DFT results

LDA run on rhombohedral CdSnF6 in R-3, (0001) biaxial strain, ε = +3% (remark: doubtful: it relaxed to a cell whose proportions differ from the given one's by over 8%) finished: volume per atom = 14 Å3/atom [lab value: unstrained CdSnF6 (R-3): volume 15.06 Å³/atom (diffraction)]
SevenNet-0 (machine-learned potential) run on Sr3HfTi2O9 in P4/mmm, +0.5% biaxial strain in the (100) plane finished: volume per atom = 13 Å3/atom
rigid-ion Morse (force field) run on monoclinic Mg2ZnO3 in C2/m finished: volume per atom = 9 Å3/atom
LDA run on CaMgCo2Al8 in Cmmm, -1% biaxial strain in the (001) plane finished: volume per atom = 17 Å3/atom
r2SCAN+rVV10 run on Ge2BiGaSe5 in P3m1 finished: volume per atom = 24 Å3/atom
GFN1-xTB (tight binding) run on rhombohedral B6N5P in R32 finished: volume per atom = 10 Å3/atom
PBE run on trigonal GaAlAsSb in P3m1, 1 GPa finished: volume per atom = 26 Å3/atom
r2SCAN+rVV10 run on tetragonal Ga3Te2S in I4/mmm, 3 GPa finished: volume per atom = 22 Å3/atom